Within DFT-r2SCAN, intermetallic Ni₂Pd₃Cu (space group P4/mmm) is found to have an absorption of a small sphere in water (400 to 700 nm) of 17 μm²/μm³ and an absorption of a small sphere in water (700 to 1350 nm) of 3.5 μm²/μm³.

Within r2SCAN+U, iron(II) niobate (FeNb₂O₆) (space group P4₂/mnm) is found to have a mean Bader charge (Fe) of 1.55 e, a mean Bader charge (Nb) of 2.91 e and a mean Bader charge (O) of -1.23 e.

Within r2SCAN + SOC, strontium cerium phosphide (SrCeP₂) (space group R-3m) is found to have a valence spin splitting of 0.00 meV, a valence spin splitting coefficient α of 0.00 eV Å, a conduction spin splitting of 0.00 meV and a conduction spin splitting coefficient α of 0.00 eV Å.

Within DFT-r2SCAN, Ta4VMo3 (space group Pmmm) is found to have a states at Fermi level with spin-orbit coupling of 0.74 per eV per atom.

Within r2SCAN+rVV10, Al₂H₄O₉Si₂ (space group Cc) is found to have a volume of 9.5 Å³/atom. Experimentally, Al2H4O9Si2 (Cc) has a volume of 9.67 Å³/atom (diffraction).

Within DFT-r2SCAN, La2Ir3ZnAl4 (space group P-4m2) is found to have an electrons per atom (filled shells, Zn 3d) of 9.9, a band centre from the Fermi level (filled shells, Zn 3d) of -7.68 eV, an electrons per atom (filled shells, Al 3p) of 2.2 and a band centre from the Fermi level (filled shells, Al 3p) of -3.34 eV.

LaAuZnIn (space group F-43m) was studied in DFT-r2SCAN, where its unscreened plasma energy of free electrons equals 6.07 eV, its lowest plasmon equals 12.36 eV, its plasmonic quality −ε1/ε2 at 633 nm equals 1.0, its sunlight absorbed by an opaque piece equals 33 %, its daylight through a 10 nm film equals 35 % and its mean interband ε2 from 800 to 2500 nm equals 35.

Within DFT-r2SCAN, GeNi₄SiSr₂ (space group P-3m1) is found to have an elastic constant (C11) of 198 GPa, an elastic constant (C12) of 79.7 GPa, an elastic constant (C13) of 26.7 GPa, an elastic constant (C33) of 126 GPa, an elastic constant (C44) of 17.2 GPa and an elastic constant (C14) of 0.6 GPa.

CaH₁₂O₁₂P₆Sn (space group R-3) was studied in r2SCAN+rVV10, where its formation energy equals -1.35 eV/atom.

Within DFT-r2SCAN, CNbPV (space group P-6m2) is found to have a resistivity times mean free path along worst axis of 15.1 ×10⁻¹⁶ Ω m².

cesium potassium molybdenum chloride (Cs₂KMoCl₆) (space group Fm-3m) was studied in r2SCAN+U+rVV10, where its formation energy equals -1.96 eV/atom.

Within r2SCAN+rVV10 shifted to the HSE06 gap, Cs₂CuPS₄ (space group Fddd) is found to have a refractive index at long wavelengths of 2.00, an electronic permittivity of 4.02, a refractive index at 589 nm of 2.07, a birefringence at long wavelengths of 0.153, a birefringence at 589 nm of 0.179 and a Abbe number of 20.

barium tin sulfide (BaSn₃S₆) (space group P2₁/m) was studied in r2SCAN+rVV10, where its bulk over shear modulus equals 1.99, its longitudinal sound speed equals 4.27 km/s, its transverse sound speed equals 2.34 km/s, its mean sound speed equals 2.61 km/s, its Debye temperature equals 268 K and its minimum lattice thermal conductivity equals 0.59 W/(m K).

Within DFT-r2SCAN, intermetallic Y₂RuIn₃ (space group P6₃/mmc) is found to have a colour CIELAB (L*) of 76, a colour CIELAB (a*) of -1, a colour CIELAB (b*) of 1 and a colour CIELAB (C*) of 2.

ordered Sr₀.₅Ca₀.₅Au (space group Amm2) was studied in DFT-r2SCAN, where its reflectance (450 nm) equals 38 %, its reflectance (550 nm) equals 39 %, its reflectance (633 nm) equals 59 % and its reflectance (650 nm) equals 60 %.

hafnium manganese boride (Hf₂MnB₂) (space group P4/mbm) was studied in DFT-r2SCAN, where its quadrupole coupling size (Mn) equals 24.7 MHz, its highest NQR line (Mn) equals 7.42 MHz, its field gradient Vzz (B) equals -0.21 ×10²¹ V/m², its field gradient's asymmetry (B) equals 0.20, its quadrupole coupling size (B) equals 0.207 MHz and its highest NQR line (B) equals 0.104 MHz.

Nb4CuInC2 (space group P-6m2) was studied in DFT-r2SCAN (remark: metallic, and in good metals electrons carry most of the heat), where its bulk over shear modulus equals 1.87, its longitudinal sound speed equals 6.24 km/s, its transverse sound speed equals 3.49 km/s, its mean sound speed equals 3.88 km/s, its Debye temperature equals 470 K and its minimum lattice thermal conductivity equals 1.2 W/(m K).

Within r2SCAN+U, silver zinc cobalt fluoride (AgZnCo₂F₈) (space group Cmmm) is found to have a largest spin moment within a sphere of 2.64 μB.

Within r2SCAN+rVV10, Pu₂SbSe₆Tl₃ (space group C2/m) is found to have a formation energy of -1.05 eV/atom.

potassium scandium chromium selenide (K₃Sc₂CrSe₆) (space group C2/m) was studied in r2SCAN+rVV10, where its mean spins with what they induce (Cr) equals 3 μB.

Within DFT-r2SCAN, vanadium nickel nitride (V₄Ni₂N) (space group Fd-3m) is found to have a states at the Fermi level of 0.63 per eV per atom.

Within DFT-r2SCAN, palladium gold boride (Pd₄AuB) (space group C2/c) is found to have a width of hyperbolic range of 0.00 eV and a mean interband ε2 from 800 to 2500 nm of 35.

Within DFT-r2SCAN, A15 Nb₃Os (space group Pm-3n) is found to have an interband ε2 (0.5 eV) of 77, an interband ε2 (0.75 eV) of 61, an interband ε2 (1 eV) of 62, an interband ε2 (1.25 eV) of 46, an interband ε2 (1.5 eV) of 37 and an interband ε2 (2 eV) of 37.

intermetallic Mg₃PdBi (space group P2₁/m) was studied in DFT-r2SCAN, where its interband ε2 (0.5 eV) equals 31, its interband ε2 (0.75 eV) equals 21, its interband ε2 (1 eV) equals 23, its interband ε2 (1.25 eV) equals 21, its interband ε2 (1.5 eV) equals 23 and its interband ε2 (2 eV) equals 24.

Within r2SCAN+rVV10, BaCl₄H₂ (space group Fddd) is found to have a nearest neighbours (H–Cl) of 1.55 Å and a nearest neighbours (Ba–Cl) of 3.13 Å.

Ce2MgPd3Si4 (space group P-4m2) was studied in DFT-r2SCAN, where its volume equals 18.5 Å³/atom.

AsMn₂O₆ (space group P4₂/mnm) was studied in r2SCAN+U, where its quadrupole coupling size (As) equals 38.9 MHz and its highest NQR line (As) equals 20.4 MHz.

Within DFT-r2SCAN, scandium telluride (Sc₃Te) (space group P2₁/m) is found to have a states at the Fermi level per eV per atom of its element (Sc 3d) of 0.61, a states at the Fermi level per eV per atom of its element (Te 5s) of 0.006 and a states at the Fermi level per eV per atom of its element (Te 5p) of 0.054.

intermetallic MgTi (space group Cmme) was studied in DFT-r2SCAN, where its mean Bader basin volume (Mg) equals 13.2 Å³ and its mean Bader basin volume (Ti) equals 24.8 Å³.

Hf6RhSe2 (space group P-62m) was studied in DFT-r2SCAN, where its volume equals 19.2 Å³/atom.

Ba₂S₄Te (space group P2₁/m) was studied in r2SCAN + SOC, where its valence spin splitting equals 0.00 meV, its valence spin splitting coefficient α equals 0.00 eV Å, its conduction spin splitting equals 0.00 meV and its conduction spin splitting coefficient α equals 0.00 eV Å.

Within r2SCAN+rVV10, CoGeTe₃ (space group R-3) is found to have an electrons per atom (filled shells, Co 3d) of 7.9, a band centre from the valence band top (filled shells, Co 3d) of -1.66 eV, an electrons per atom (filled shells, Ge 4s) of 1.4, a band centre from the valence band top (filled shells, Ge 4s) of -9.15 eV, an electrons per atom (filled shells, Ge 4p) of 2.6 and an electrons per atom (filled shells, Te 5s) of 1.8.